Computed values

We ran LDA on orthorhombic GeS and found that its mean atomic volume is 19.0 Å³ per atom. As measured, it has a volume of 20.48 Å³/atom (diffraction). We ran PBE on rhombohedral KCrS<sub>2</sub> (space group R-3m, rhombohedral) and found that its mean atomic volume is 20.6 Å³ per atom. When KCrS2 (R-3m) is measured, the volume is 19.99 Å³/atom (diffraction). When trigonal InGaNSb (space group P3m1, trigonal) is calculated with PET-OMat-S (machine-learned potential), the mean atomic volume is 22.4 Å³ per atom. We ran PBEsol on zircon LuVO<sub>4</sub> and found that its mean atomic volume is 12.4 Å³ per atom. When LuVO4 (I41/amd) is measured, the volume is 12.80 Å³/atom (298 K, diffraction). We ran LDA on monoclinic CoGe (space group C2/m, monoclinic) and found that its mean atomic volume is 12.5 Å³ per atom. When orthorhombic Cd<sub>2</sub>HgF<sub>6</sub> (space group Immm, orthorhombic) is calculated with PBEsol, the mean atomic volume is 13.5 Å³ per atom. When B20 NiSi (space group P213) is calculated with PET-OMat-S (machine-learned potential), the mean atomic volume is 11.4 Å³ per atom. In the lab, NiSi (Pnma) shows a volume of 12.15 Å³/atom (diffraction). When cubic ordered InSe<sub>0.75</sub>S<sub>0.25</sub> (space group Pm-3m, cubic) is calculated with PET-OMat-S (machine-learned potential), the mean atomic volume is 25.3 Å³ per atom. When cubic W<sub>3</sub>Au (space group Fm-3m, cubic) is calculated with PBE, the mean atomic volume is 16.6 Å³ per atom. We ran PBEsol on monoclinic In<sub>2</sub>Ga<sub>3</sub>AlAsP<sub>5</sub> (space group Cm, monoclinic) and found that its mean atomic volume is 22.2 Å³ per atom. When AlSb is calculated with PBEsol, the mean atomic volume is 29.3 Å³ per atom. As measured, it has a volume of 28.86 Å³/atom (diffraction). We ran PET-OMat-S (machine-learned potential) on monoclinic ZnSiPAs (space group Cc, monoclinic) and found that its mean atomic volume is 20.7 Å³ per atom.